With GGA-PBEsol, we obtain for monoclinic SnSeO5 (No. 15) a volume of 14.4 Å^3/atom.

With r²SCAN, we obtain for Cd5ZnSe5Te (Pmm2) a volume of 28.8 Å^3/atom.

Calculations on MgSc2GeO6 (P-6m2) with r²SCAN yield a volume of 11.2 Å^3/atom.

Calculations on tetragonal GdScSi (No. 139) ((001)-plane biaxial strain: +3%) with MACE-MPA-0 (machine-learned potential) yield a volume of 24.0 Å^3/atom.

Calculations on C10H4Cl5NO2S (P-1) with rev-vdW-DF2 yield a volume of 14.9 Å^3/atom. In the lab, it shows a volume of 15.86 Å³/atom (294 K, diffraction).

Calculations on monoclinic La3YAu4Si4 (No. 12) with GGA-PBEsol yield a volume of 22.0 Å^3/atom.

With r²SCAN, we obtain for tetragonal Ti8CoZn3 (No. 123) a volume of 15.7 Å^3/atom.

Calculations on tetragonal CoPt4 (No. 139) ((001)-plane biaxial strain: +1.6%) with r²SCAN-L yield a volume of 15.0 Å^3/atom.

With r²SCAN, we obtain for trigonal Co4NiCu5 (No. 156) a volume of 11.1 Å^3/atom.

Calculations on Fe4PtPdNi2 (Cmmm) with DFT-LDA yield a volume of 11.7 Å^3/atom.

Calculations on Ca5Au4Mg (P4/mmm) with r²SCAN yield a volume of 25.0 Å^3/atom.

With PET-MAD-S 1.6 (machine-learned potential), we obtain for orthorhombic Ti3TaNb2GeSi2 (No. 38) a volume of 16.0 Å^3/atom.